DFT results

| formula | space group | case | theory | remark | result | observed |
|---|---|---|---|---|---|---|
| PdAu4Cu3Sn4 | C2/m | at 6 GPa | DFT-PBEsol | - | average DOS within approximately ±0.4 eV of the Fermi level 0.317 states/eV per atom | - |
| orthorhombic CsPbBr3 | Pnma | - | DFT-PBEsol | - | minimum optical phonon frequency ω_min at the Γ point (imaginary modes negative) 18.78 cm-1 | - |
| double perovskite WCoBa2O6 | - | - | PBE+U | - | V/N 14 A^3/atom | volume 13.30 Å³/atom (diffraction) |
| orthorhombic FeNaF3 | Cmcm | +0.5% equibiaxial strain in (010) | DFT-PBE | - | maximum site-projected spin moment 3.564 Bohr magnetons | unstrained FeNaF3 (Pnma): ordered moment 4.246 μB (for Fe, 2 K, neutron powder diffraction) |
| In2O3 | C2/m | +2% biaxial strain in the (100) plane | DFT-PBEsol | - | calculated electronic band gap 0.8 eV | unstrained In2O3 (cubic, Ia-3): band gap 2.8 eV |
| tetragonal W4N3 | I4/mmm | fixed Nb4N3 cell | PW91 | - | average DOS within approximately ±0.2 eV of the Fermi level 0.855 states/eV per atom | - |
| PtSnS4 | - | 2D form | GLLB-SC | - | hole conductivity effective mass (directional harmonic mean) 0.524 mₑ | - |
| trigonal Al3Ga3P5As | P3m1 | - | PET-OMat-S+D3(BJ) (machine-learned potential) | - | V/N 21 A^3/atom | - |
| rhombohedral Cs6OBr4 | R-3c | fixed Cs6OCl4 cell | HSE06@PBE | - | calculated electronic band gap 3.3 eV | - |
| MgZn2S2Se | P3m1 | +3% biaxial strain in the (0001) plane, other dimensions held | vdW-DF-C09 | - | E_strain 17.39 meV per atom; avg. in-plane stress (+ = tension) 3.867 GPa | - |
| FeSi-type RuSi | P213 | - | DFT-r2SCAN | - | V/N 13 A^3/atom | - |
| tetragonal InAlN2 | P-4m2 | - | GW (G0W0 from PBE) | - | calculated smallest valence-to-conduction band gap at the same k-point 1.868 eV | Al0.5In0.5N (alloy, wurtzite, P63mc): optical gap 2.56 eV (film, sputtered on sapphire, degenerate n-type 10^20-10^21 cm-3, Burstein-Moss shifted) |
| rock-salt AgCl | - | +1.5% equibiaxial strain in (110) | vdW-DF | - | V/N 24 A^3/atom | unstrained AgCl (Fm-3m): volume 21.33 Å³/atom (diffraction) |
| monoclinic MoWGe2Si2 | Cm | +2.4% equibiaxial strain in (010) | DFT-PBEsol | - | V/N 15 A^3/atom | - |
| cubic MnGa2Si | Fm-3m | - | DFT-PBEsol | not the ground state | ρ_calc 6.062 g cm⁻³; mean nearest-neighbour (NN) spacing 2.705 angstrom; cell length a 6.247 angstrom; mean distance d_avg of the 8 nearest atoms from the Ga site 2.705 angstrom | - |
| rhombohedral Ru3Pt | R-3m | fixed PtNi3 cell | WC | - | average DOS within approximately ±0.2 eV of the Fermi level 0.840 states/eV per atom; average electron speed at the Fermi level 6.180 10⁵ m/s | - |